Ru2GaP [P4/mmm] was studied in r2SCAN+SOC, where its electronic DOS in a window of about ±0.4 eV centered on the Fermi energy equals 0.238 states/eV per atom.
monoclinic Bi3SeS3 [P21/m, No. 11] was studied in hybrid DFT (HSE06) (remark: doubtful), where its electronic DOS in a window of about ±0.4 eV centered on the Fermi energy equals 0.190 states/eV per atom.
A (001) film of CaMgF4 (about 8 Å thick (on the ordered crystal's own axes)) was studied in DFT (LDA), where its VBM depth below vacuum equals 7.9 eV.
Within MACE-MPA-0 (machine-learned potential), orthorhombic TiMn2Ga3 [Cmmm, No. 65] is found to have a G_VRH of 62.66 GPa, a polycrystalline Young's modulus (Hill) of 158.1 GPa, a Poisson's ratio (Voigt–Reuss–Hill average) of 0.262, an isotropic aggregate VP of 5.264 km s⁻¹, an isotropic aggregate VS of 2.991 km s⁻¹ and a θD^el of 406.0 K.
a cubic TlTaF6(110) slab [Fm-3m, No. 225] (10.0 Å thick) was studied in SevenNet-l3i5 (machine-learned potential), where its surface energy equals 0.2 J m⁻².
a tetragonal Cd5S4Se(100) slab [I-4, No. 82] (4.6 Å thick) was studied in DFT (PBEsol), where its VBM depth below vacuum equals 6.0 eV.
Within hybrid DFT (HSE06), Cr on the Cu site in stannite-type Cu2ZnSnSe4 (sublattice concentration 1/8) (remark: doubtful: it includes the strain energy of another functional's geometry) is found to have a substitution energy E_sub of 0.4 eV.
orthorhombic P4N6O [Pnnm, No. 58] was studied in HISS, where its computed band-gap energy equals 6.9 eV.
Al on the W site (next to 6 Se) in orthorhombic NbW3S2Se6 [Imm2, No. 44] (sublattice concentration 1/6) was studied in r2SCAN+D3(BJ), where its substitution energy E_sub equals 2.6 eV.
Within DFT (LDA), Sb substituting for Mg (site 2 of 3) in Mg5Zn3O8 [P2/m] (1 in 10) (remark: doubtful: it includes the strain energy of another functional's geometry) is found to have a substitution energy E_sub of 8.0 eV.
Within DFT (LDA), a tetragonal LaPdNiSb2(100) slab [P4/nmm, No. 129] (6.8 Å thick) (remark: doubtful) is found to have an electronic DOS in a window of about ±0.2 eV centered on the Fermi energy of 0.576 states/eV per atom.
monoclinic Li10ZnAgCu2 [C2, No. 5] was studied in PET-OMat-S (machine-learned potential), where its volume equals 16 Å3/atom.
Ge on the Si site in tetragonal LaRu2Si2N [I4/mmm, No. 139] (25% Ge doping) was studied in DFT (r2SCAN), where its lattice parameter along the a axis equals 4.109 Å, its cell parameter along the c axis equals 11.63 Å, its mean shortest interatomic distance from the doping site equals 1.853 Å and its relative change in volume per atom equals 2.098 %.
Ta on the Zr site in tetragonal Zr2Pd9Ga [P4/mmm, No. 123] (sublattice concentration 1/4) was studied in optB88-vdW, where its electronic DOS in a window of about ±0.4 eV centered on the Fermi energy equals 0.179 states/eV per atom.
cubic MgTe [Fm-3m, No. 225] was studied in DFT (r2SCAN), where its optical absorption threshold at 10 per micron equals 2.997 eV, its reflectivity R(λ = 589 nm) equals 26.13 %, its refractive index at 589 nm equals 3.091, its optical constant k at λ = 589 nm equals 0.000, its refractive index at 193 nm equals 1.745 and its optical constant k at λ = 193 nm equals 2.741.
γ-TaNO was studied in PBE0@PBE, where its computed band-gap energy equals 4.2 eV. Experiment gives TaNO (C2/m) a band gap of 2.03 eV (powder, optical).
cubic MgAg2Zn [Fm-3m, No. 225] was studied in HSE12, where its electronic DOS in a window of about ±0.4 eV centered on the Fermi energy equals 0.217 states/eV per atom.
A neutral Np-site vacancy in rocksalt NpN (periodic cell with 32 atoms) was studied in hybrid DFT (HSE06), where its largest atomic spin magnetic moment equals 2.855 μB.
Within PET-OMat-S (machine-learned potential), a neutral Cu-site vacancy (site 2 of 4) in tetragonal IrCu7 [P4/mmm, No. 123] (32-atom supercell, Cu-rich conditions) is found to have a defect formation energy of 1.1 eV.
monoclinic VSeSH [Pm, No. 6] was studied in r2SCAN+D3(BJ), where its mean separation ⟨d⟩ between selenium and its 6 closest neighbors equals 2.503 Å and its mean separation ⟨d⟩ between sulfur and its 6 closest neighbors equals 2.393 Å.
an orthorhombic CsPbI3(110) slab [Cmcm, No. 63] (9.0 Å thick) was studied in DFT (LDA), where its VBM depth below vacuum equals 5.9 eV. In the lab, CsPbI3 (orthorhombic perovskite, Pnma) shows an ionisation energy of 6.25 eV (film, UPS with fitted band onset).
Within hybrid DFT (HSE06), a neutral As self-interstitial in trigonal ZrPdAs [P31m, No. 157] (27 atoms per supercell, pure elements as reference) (remark: doubtful: it includes the strain energy of another functional's geometry) is found to have a defect formation energy of 2.9 eV.
A sheet of TaTe3 [P21/m] (1 layer) was studied in PET-MAD-S 1.6+D3(BJ) (machine-learned potential), where its cleavage energy equals 0.4 J m⁻².
monoclinic Pb6Sn2Te5S3 [Cm, No. 8] was studied in DFT (r2SCAN) (remark: doubtful: the cell and its end members may not have kept one structure), where its formation energy referenced to the R-3m phases of Pb3SnS4 and Pb3SnTe4 equals 37.58 meV atom⁻¹.